First-principles data

VMnP in P4/nmm, (100) surface, 8.7 Å film; revPBE (remark: doubtful); net moment 0.50 μB per atom
AlInN<sub>2</sub>(0 1 0) surface in Cm, slab thickness = 6.6 Å; GGA-PBEsol; electron affinity 4.29 eV
β-Ge3N4 in P63/m, (0001) surface, 7.7 Å film; GGA-PBE; ionization potential 5.81 eV
Ga<sub>2</sub>SeS in P3m1; HSE06@PBE; calculated band gap 2.04 eV
InAlO<sub>3</sub>(10-10) surface in P6<sub>3</sub>/mmc, slab thickness = 8.5 Å; r²SCAN; surface energy 1.14 J/m²
AlInAsSb in R3m; HSE; calculated widest gap near the Fermi level 0.678 eV; calculated gap between filled and empty levels 0.678 eV
Co<sub>3</sub>Ti<sub>3</sub>Ge<sub>2</sub>Si in P3, neutral Co-on-Ge antisite defect (next to 3 Co and 6 Ti), 27-atom simulation cell, with respect to the elemental phases; vdW-DF-cx (remark: doubtful: it includes the strain energy of another functional's geometry); defect formation energy 1.52 eV
Mo<sub>3</sub>TiN<sub>2</sub>(0 1 0) surface in Imm2, slab thickness = 6.3 Å; r²SCAN (remark: doubtful: it includes the strain energy of another functional's geometry); surface energy 2.00 J/m²
fcc Sn(1 1 1) surface, slab thickness = 11.2 Å; WC; density of states within about 0.2 eV of the Fermi level 0.554 states/eV per atom
HfPtS4 in P2/m, sheet, 2 layers; PBE+D3(BJ) (remark: doubtful: the cells may differ in a second way, such as a distortion that only some of them made, so their differences needn't come from the stated change); calculated smallest direct gap 1.170 eV
BiSnSbTe<sub>4</sub> in R3m, two-dimensional structure, 1L; DFT-LDA; energy of formation -0.16 eV per atom
Ni<sub>4</sub>GeSi(1 0 0) surface in Pmn2<sub>1</sub>, slab thickness = 3.7 Å; GGA-PBEsol; mean distance to the nearest neighbour 2.355 Å; distance between the film's outermost nuclei 2.401 Å; shortest distance between two atoms 2.286 Å
GaB<sub>5</sub>As<sub>6</sub> in Pmm2, neutral Ga-on-As antisite defect (site 3 of 4), calculated in a cell of 24 atoms; r²SCAN; calculated widest gap near the Fermi level 0.359 eV; calculated gap between filled and empty levels 0.000 eV
rock-salt GaAs in Fm-3m; GGA-PBEsol; volume 18.6 Å³ per atom [measured: GaAs (F-43m): volume = 22.59 Å³/atom (diffraction)]
Pt2S2SeTe in Pm, I substituting for Se, 1 in 4; PBE+D3(BJ); density of states within about 0.4 eV of the Fermi level 0.319 states/eV per atom
PtTiSe<sub>3</sub>Te, two-dimensional structure; GGA-PBEsol (remark: doubtful); work function 4.45 eV
CaCsCl<sub>3</sub> in Cmmm, neutral Li in an interstitial position, -1.5% biaxial strain in the (110) plane of the ordered structure, 30-atom supercell, referenced to the pure elements; PBE+D3(BJ) (remark: doubtful: it includes the strain energy of another functional's geometry); defect formation energy 1.95 eV
Sb<sub>4</sub>Se<sub>5</sub>S, two-dimensional structure; GGA-PBEsol; ionization potential 5.68 eV
CuSnO<sub>2</sub> in P4mm, two-dimensional structure, 3-layer stack; PBE+D3(BJ) (remark: doubtful); density of states within about 0.2 eV of the Fermi level 0.348 states/eV per atom
matlockite PbFCl(1 0 0) surface, slab thickness = 10.2 Å; PBE+SOC; calculated band gap 3.12 eV [measured: bulk PbFCl (P4/nmm): band gap = 5.2 eV (single crystal, reflection spectroscopy)]
Zr3Ti5N4 in Amm2; AM05; density of states within about 0.4 eV of the Fermi level 0.534 states/eV per atom
W<sub>2</sub>Ta(0 0 1) surface in Fmmm, slab thickness = 20.3 Å; GGA-PBEsol; calculated band gap 0.00 eV
In<sub>2</sub>Al<sub>6</sub>Te<sub>2</sub>Se<sub>3</sub>S<sub>3</sub> in P3m1; MACE-MPA-0+D3(BJ) (machine-learned potential); shear modulus (Hill average) 16.38 GPa; Young's modulus (Hill average) 41.26 GPa; elastic constant C11 67.68 GPa; elastic constant C12 22.54 GPa; elastic constant C13 11.83 GPa; elastic constant C33 40.60 GPa
AlInP<sub>2</sub> in Pmn2<sub>1</sub>; GGA-PBEsol; lattice constant a 4.005 Å; lattice constant b 8.023 Å; lattice constant c 5.662 Å; density 3.719 g/cm³; mean distance to the nearest neighbour 2.403 Å; mean distance from Al to its 4 nearest neighbours 2.382 Å
MgCdGe2As4 in I-4, neutral Cd interstitial, 32-atom cell, from the pure elements; GGA-PBEsol (remark: doubtful: it includes the strain energy of another functional's geometry); defect formation energy 1.43 eV
anatase TiO<sub>2</sub>(1 1 0) surface in I4<sub>1</sub>/amd, slab thickness = 6.7 Å; GGA-PBE; electron affinity 4.33 eV [measured: TiO2 (anatase, I41/amd): electron affinity = 3.9 eV]
α-SnO, two-dimensional structure, 4-layer stack; PBE+D3(BJ); cleavage energy 0.58 J/m²
Sn<sub>4</sub>GeC<sub>3</sub> in P-43m; PET-OMAD-S (machine-learned potential); shear modulus (Hill average) 52.42 GPa; Young's modulus (Hill average) 133.8 GPa; highest zone-centre vibration of the computed cell 534.6 cm⁻¹; energy of mixing from SnC and SnGe in the F-43m structure 186.7 meV/atom
zinc-blende SiGe in F-43m, neutral Li in an interstitial position, Si-rich case, periodic cell with 54 atoms; MACE-MPA-0 (machine-learned potential); defect formation energy 0.16 eV
SiO<sub>2</sub>, (010) thin film, film thickness ~9 Å; GGA-PBE; lattice constant a 5.101 Å; lattice constant b 8.421 Å; mean distance to the nearest neighbour 1.581 Å; height between the outermost atoms 7.651 Å
Si<sub>4</sub>GeC<sub>3</sub> in P3m1; DFT-LDA; calculated band gap 0.00 eV
half-Heusler SnCuMg; GGA-PBEsol; density of states within about 0.4 eV of the Fermi level 0.327 states/eV per atom